DFT results

When Sr2NiTeO6 [I4/m, tetragonal] is calculated with r2SCAN+rVV10 (remark: not the ground state), the max. atomic spin moment ms is 1.672 Bohr magnetons.
When YScSi2O7 [C2] (+2.4% biaxial strain in the (001) plane) is calculated with r²SCAN, the longest Sc–neighbour distance in the first coordination sphere is 2.149 angstrom and the lattice strain perpendicular to the (001) planes is -2.513 %.
We ran AM05 on ordered Sn0.25Ge0.75Te [Cm, monoclinic] (biaxial ε∥ = -1.5%, (001) plane) (remark: doubtful: the gap is so narrow that the bands may be inverted) and found that its CBM effective mass is 0.36 m_e.
We ran PBEsol on ordered AlP0.5Sb0.5 [R3m, rhombohedral] (at p = 8 GPa) and found that its atomic volume is 22.3 Å³/atom.
When BN (F-43m) is measured, the electronic permittivity is 4.5. When w-boron nitride [P63mc, hexagonal] is calculated with PBE, the average ε∞ is 4.601.
We ran PBE+rVV10L on ordered W0.5Mo0.5Al5 [P312, trigonal] (strained +1.12% in shear between [11-20] and [1-100]) and found that its calculated bandgap is 0.00 eV.
When unstrained MgTe (F-43m) is measured, the band gap is 3.67 eV (2 K). When MgTe (magnesium telluride) [Fm-3m, cubic] (biaxial ε∥ = +0.5%, (001) plane) is calculated with PBE, the calculated bandgap is 0.42 eV.
We ran PBE on Mg2Pb3Se5 [I4/mmm, tetragonal] (uniaxially strained by -0.8% along [100]) and found that its cell length c is 29.44 angstrom, its density is 6.596 g/cm^3, its ⟨dNN⟩ is 2.797 angstrom, its minimum first-shell distance around Mg is 2.640 angstrom, its longest Mg–neighbour distance in the first coordination sphere is 3.019 angstrom and its mean transverse normal strain is 0.229 %.
We ran LDA on Zn6MnO8 [Fm-3m, cubic] and found that its atomic volume is 9.8 Å³/atom.
We ran SevenNet-l3i5 (machine-learned potential) on Pb2SnNb3O9 [P4/mmm] and found that its elastic stiffness coefficient c44 is 36.11 GPa, its Poisson's ratio (Hill) is 0.351, its aggregate compressional wave velocity VP is 5.652 km s⁻¹, its transverse wave speed cT in a polycrystalline solid is 2.707 km s⁻¹ and its Debye temperature from elastic wave velocities is 377.0 K.
When BiVSe4 [Cmmm, orthorhombic] (at the lattice parameters of BiNbSe4) is calculated with PW91, the calculated bandgap is 0.00 eV.
In the lab, unstrained MoSi2 (CrSi2 type (C40), high-temperature, P6222) shows a = 4.642 Å. In the lab, unstrained MoSi2 (β, CrSi2 type, P6222) shows a density of 6.32 g/cm³. We ran PBEsol on C40 molybdenum disilicide (uniaxially strained by +2.4% along [1-100]) and found that its unit-cell parameter a is 4.656 angstrom, its cell length c is 6.530 angstrom, its density is 6.265 g/cm^3, its ⟨dNN⟩ is 2.544 angstrom, its minimum first-shell distance around Mo is 2.555 angstrom and its longest Mo–neighbour distance in the first coordination sphere is 2.731 angstrom.
We ran GFN1-xTB (tight binding) on SnGeSi [Cm, monoclinic] ((100) plane strained biaxially by +2.4%, remaining dimensions unchanged) and found that its energy relative to the unstrained structure is 12.54 meV/atom and its mean in-plane stress σ∥ (positive = tensile) is 3.115 GPa.
We ran PBE on Fe4Hf4Ge7 [I4/mmm, tetragonal] and found that its heat of formation is -0.49 eV atom⁻¹.
When MnPtSe2 [P-3m1, trigonal] is calculated with PBE, the atomic volume is 18.7 Å³/atom.
We ran PBEsol on K2SeBr6 (potassium hexabromoselenate) [Fm-3m, cubic] (biaxial ε∥ = -0.5%, (001) plane) (remark: doubtful) and found that its mh* (harmonic average over directions) is 0.941 m_e.